Formula; Symmetry; lab value; Method; Remark; Bulk modulus B [GPa]
Ga6LaCa2; No. 191; -; GGA-PBEsol; -; 58
Ni3Pt2Co2; No. 12; -; GGA-PBEsol; -; 245
NiCu5Se8; No. 216; -; PET-OMat-S (machine-learned potential); -; 83
Au2Pt3Cr3; No. 65; -; PET-OMat-S (machine-learned potential); not the ground state; 154
PtS2Cl2; No. 12; -; rVV10; -; 40
RhNb5Ta4; No. 123; -; PET-MAD-S 1.6 (machine-learned potential); -; 139
Ba3SiS3O2; No. 35; -; SevenNet-0+D3(BJ) (machine-learned potential); -; 49
AgNa2I2Cl; No. 71; -; r²SCAN; -; 23
Hg3BeS4; No. 121; -; GGA-PBEsol; -; 68
Ni3CuTi12; No. 139; -; EAM (force field); -; 113
trigonal BaSi2; P-3m1; BaSi2 (Pnma): bulk modulus = 27.9 GPa; PET-MAD-S 1.6 (machine-learned potential); -; 49
Ta2VFe3; P63/mmc; -; PET-OMat-S (machine-learned potential); -; 186